First-principles data

Crystal	Symmetry	System	Theory	Average volume per atom [Å^3/atom]	lab value
Mo4Se7Te	No. 6	-	PBE+D3(BJ)	20.2	-
MoSSe	No. 186	-	LDA	18.2	-
TiNbCSi	No. 160	-	SevenNet-l3i5 (machine-learned potential)	13.5	-
cadmium telluride (CdTe)	-	under uniaxial strain of -4.5% in the [111] direction	PET-MAD-S 1.6 (machine-learned potential)	34.5	unstrained CdTe (F-43m): volume = 34.01 Å³/atom (diffraction)
HfZnO3	No. 155	under uniaxial strain of +1.5% in the [0001] direction	SevenNet-l3i5 (machine-learned potential)	12.1	-
Al2TeSe	No. 186	-	PET-OMAD-S+D3(BJ) (machine-learned potential)	26.1	-
In2CoF4	No. 139	-	r2SCAN	16.5	-
Sc3RuC4	No. 71	-	PBE	11.6	volume = 11.51 Å³/atom (293 K, diffraction)
ZrTiO4	R-3m	at 6 GPa	rigid-ion Morse (force field)	10.3	-
HgIn2As2Br2	No. 5	-	PW91	33.2	-
In3AlP4	R3m	-	GFN1-xTB (tight binding)	25.1	-
SiGe	No. 156	P = 3 GPa	PBE	21.3	-
Ni4GeSi3	Amm2	+1.5% biaxial strain in the (001) plane	r2SCAN	12.0	-
InGaN2	P3m1	-	vdW-DF-C09	13.8	-
Cr6PSb5	No. 155	-	SevenNet-l3i5 (machine-learned potential)	19.3	-
cubic Ba2BiTaO6	No. 225	-	PET-OMAD-S (machine-learned potential)	15.8	-